Cu2Ga2Al4TeS9 (space group P1) was studied in DFT (r2SCAN), where its volume equals 21 Å³/atom. Pb9Nb5Se19 (space group Amm2, no. 38) (without spin polarization) was studied in r2SCAN+rVV10, where its volume equals 25 Å³/atom. MgTi3C2N2 (space group I4/mmm) was studied in DFT (r2SCAN), where its volume equals 10 Å³/atom. Within DFT (r2SCAN), Ca2MgO3 (space group P-3m1, no. 164) is found to have a volume of 12 Å³/atom. NaCaLa3O6 (space group R-3c, no. 167) was studied in DFT (r2SCAN), where its volume equals 15 Å³/atom. Co2Zn (space group P21/m, no. 11) was studied in DFT (r2SCAN), where its volume equals 12 Å³/atom. HfTiNb2C4 (space group Cmmm, no. 65) was studied in DFT (r2SCAN), where its volume equals 11 Å³/atom. Within r2SCAN+rVV10, BaLa2Ir (space group R3m, no. 160) is found to have a volume of 40 Å³/atom. Within DFT (r2SCAN), Ca4RuO6 (space group R-3c, no. 167) is found to have a volume of 13 Å³/atom. NaYOs3Si3 (space group P4/nmm, no. 129) was studied in DFT (r2SCAN), where its volume equals 18 Å³/atom. Within DFT (r2SCAN), Li2Mg5N4 (space group I-42m, no. 121) is found to have a volume of 11 Å³/atom. In experiments on AlAsO4 (P3121), the volume is 13.63 Å³/atom (293 K, diffraction). Within DFT (r2SCAN), AlAsO4 (space group P2/c, no. 13) is found to have a volume of 9 Å³/atom. Within r2SCANh, AgIn8GaAl6O24 (space group P-6m2, no. 187) is found to have a volume of 11 Å³/atom. Within DFT (r2SCAN), Ta3OsSi3 (space group Cmcm, no. 63) is found to have a volume of 15 Å³/atom. Within DFT (r2SCAN), MnRhTe4 (space group P21/c, no. 14) is found to have a volume of 25 Å³/atom. InTa3Se6 (space group P-62m) was studied in r2SCAN+rVV10, where its volume equals 25 Å³/atom. Ti2V2WCd3 (space group P4/mmm, no. 123) was studied in DFT (r2SCAN), where its volume equals 17 Å³/atom. Within DFT (r2SCAN), KPb7Mo8O32 (space group P-4, no. 81) is found to have a volume of 15 Å³/atom. Al2PI2Br (space group I-42d, no. 122) was studied in DFT (r2SCAN), where its volume equals 31 Å³/atom. Within r2SCAN+rVV10, Li2Pb2TeSe2 (space group R-3m) is found to have a volume of 26 Å³/atom. Within r2SCAN+rVV10, Zn2Pt2W3MoS16 (space group Cmm2, no. 35) is found to have a volume of 26 Å³/atom. Within r2SCAN+rVV10, Zn19SnTe20 (space group P-4, no. 81) (without spin polarization) is found to have a volume of 29 Å³/atom. Within DFT (r2SCAN), Y3UGe3 (space group R3c, no. 161) is found to have a volume of 25 Å³/atom. When LiSrAs (Pnma) is measured, the volume is 23.13 Å³/atom (295 K, diffraction). Within DFT (r2SCAN), LiSrAs (space group P63/mmc, no. 194) is found to have a volume of 24 Å³/atom.